Simulation summary

LiPd4Au4 [I4/mmm], (100) surface, slab: large / r²SCAN / OH adsorption energy (r2SCAN): -0.11 eV / OOH adsorption energy (r2SCAN): 3.27 eV / r²SCAN relative adsorption energy ΔΔE_ads(OH − OOH): -3.382 eV
LaPdIn5 [P4/mmm] / GGA-PBEsol / V/N: 23.9 A^3/atom
C11b Zr2Pd, (110) surface / r²SCAN / workfunction: 3.76 eV
SnV4O12 [C2/c, No. 15] / GGA-PBEsol / heat of formation: -2.19 eV per atom
ScTe [Fm-3m, No. 225], ISPIN = 1 / r²SCAN / V/N: 25.5 A^3/atom; vs measured: ScTe (P63/mmc): volume 24.71 Å³/atom (293 K, diffraction)
chalcopyrite TlCuS2 / HSE06 with spin-orbit coupling / calculated E_gap: 0.00 eV
LiPdGa2 [Fm-3m, No. 225], (110) surface / r²SCAN / surface energy per unit area: 0.80 J m⁻²
Mg3Cd8Zn4SnTe16 [I-4, No. 82] / HSEsol / heat of formation: -0.58 eV per atom